Simulation summary

r²SCAN gives CaInSY₂ (space group #123) an average volume per atom of 28.1 Å³ per atom. LDA (VWN) gives CN₂Nb₂Ti (space group #107) a N(E) within ~0.2 eV of E_F of 0.392 states/eV per atom. HSE predicts that LuSi (space group #63) has an enthalpy of formation of -0.86 eV atom⁻¹. TPSS predicts that B4P2AsSb (space group P-4m2) has an average volume per atom of 13.7 Å³ per atom. PET-OMat-S (machine-learned potential) predicts that MgSe₂Sr (space group #166) has a bulk modulus of 49 GPa. BLYP predicts that Si4GeSn3 (space group P-43m) has an enthalpy of formation of 0.16 eV atom⁻¹. HSEsol+SOC predicts that ordered Hf₀.₅Zr₀.₅Ni (space group #38) has a calculated energy band gap of 0.00 eV. HSE gives BCNa (space group #194) a calculated min. direct gap of 1.959 eV. HSE gives InSn (space group #70) an average volume per atom of 27.0 Å³ per atom. HSE predicts that dhcp Au has an average volume per atom of 17.6 Å³ per atom. Experimentally, Au (Fm-3m) has a volume of 16.88 Å³/atom (293 K, diffraction). HSE gives Al₅Mo₃ (space group #42) (fixed Ti₃Al₅ cell) a calculated energy band gap of 0.00 eV. PET-MAD-S 1.6 (machine-learned potential) gives Ir₂Si₂W (space group #164) (remark: doubtful: it relaxed to a cell whose proportions differ from the given one's by over 8%; without LO-TO splitting) a maximum zone-center phonon frequency (no LO-TO splitting) of 396 1/cm. HSE predicts that beta1-Cu3Al (space group Fm-3m) (+1.5% uniaxial strain along [111], other dimensions held) (remark: without LO-TO splitting) has a maximum zone-center phonon frequency (no LO-TO splitting) of 278 1/cm. r²SCAN gives Co₂MnSc₂Sn (space group #164) a lowest optical phonon frequency at Γ (imaginary shown as negative) of 94.62 1/cm. optB88-vdW gives KGeO6I (space group P312) a lowest optical phonon frequency at Γ (imaginary shown as negative) of 124.3 1/cm. GGA-PBEsol gives HgSeSi (space group #31) an average volume per atom of 22.0 Å³ per atom. HSE predicts that hexagonal Al₄C₄Si has a lowest optical phonon frequency at Γ (imaginary shown as negative) of 84.67 1/cm. HSE predicts that Ba2RuTlO6 (space group Fm-3m) (remark: not the ground state) has a lowest optical phonon frequency at Γ (imaginary shown as negative) of -89.30 1/cm. DD-PBE0 gives BaMgMoO₆Sr (space group #216) a calculated min. direct gap of 4.033 eV. r²SCAN predicts that AsLiSn (space group #166) has an average volume per atom of 22.3 Å³ per atom. r²SCAN gives BaS₃Zr (space group #167) (remark: doubtful) a harmonic mean of the directional hole effective masses of 0.381 m_0. DD-RSH-CAM gives MgNaAgSnS4 (space group I-4) (+0.8% uniaxial strain along [001]) a calculated energy band gap of 3.34 eV. HSE predicts that ordered In₀.₅Ga₀.₅As₀.₅P₀.₅ (space group #115) (-1.5% [001] uniaxial strain) has an a-axis lattice constant of 4.105 Å, a lattice constant c of 11.46 Å, a density of 4.998 g/cm3, an average nearest-neighbour interatomic distance of 2.475 Å, a shortest P–neighbor distance in the first coordination shell of 2.414 Å and a longest P–X distance (X = first-shell neighbor) of 2.541 Å. DD-r²SCANH gives O₄Pb₃ (space group #55) a calculated energy band gap of 2.30 eV. When O4Pb3 (red lead, P42/mbc) is measured, the band gap is 2.25 eV. HSE gives CuInPdTi (space group #216) an enthalpy of formation of -0.47 eV atom⁻¹. MACE-MPA-0 (machine-learned potential) gives ordered Na₀.₈Li₀.₂I (space group #166) a bulk modulus of 16 GPa. r²SCAN gives N₄Ti₃ (space group #166) (fixed Hf₃N₄ cell) an average nearest-neighbour interatomic distance of 2.109 Å and an average distance from the Ti site to the atoms in its nearest-neighbour shell of 2.131 Å. HSE06+BSE predicts that wurtzite BeO (space group P63mc) has an E_b^exc of the direct-exciton ground state of 0.664 eV, a lowest dipole-allowed exciton energy of 8.911 eV and a refractive index at λ = 589 nm from the Bethe–Salpeter equation of 1.792. Experiment gives BeO (P63mc) an exciton binding energy of 175 meV (wurtzite) and a refractive index of 1.719 (hexagonal, 293 K). GGA-PBEsol predicts that Al₆NbNi₂W₃ (space group #160) has a N(E) within ~0.4 eV of E_F of 0.348 states/eV per atom, a VRH shear modulus G of 136.3 GPa, a Hill-averaged Young's modulus of 332.1 GPa, a highest Γ-point phonon frequency of the simulation cell of 586.0 1/cm, a ΔH_mix relative to W₂NiAl₃ (R3̄m) and Nb₂NiAl₃ (R3̄m) of -12.89 meV/atom and a Poisson's ratio (Voigt–Reuss–Hill average) of 0.218. r²SCAN predicts that zhangpeishanite (BaClF) (shear strain of +1.2% between the [001] and [110] directions) has a static dielectric constant κ of 8.3. RPA@r²SCAN gives InY (space group #63) (remark: doubtful: it includes the strain energy of another functional's geometry) an enthalpy of formation of -0.58 eV atom⁻¹. r²SCAN predicts that ordered ZnSnAs₀.₅Sb₀.₅Bi (space group #1) has a density of 6.516 g/cm3, an average nearest-neighbour interatomic distance of 2.600 Å, an a-axis lattice constant of 6.293 Å, a unit-cell parameter b of 6.310 Å, a lattice constant c of 7.707 Å and an average distance between Sb and its 4 nearest neighbours of 2.735 Å.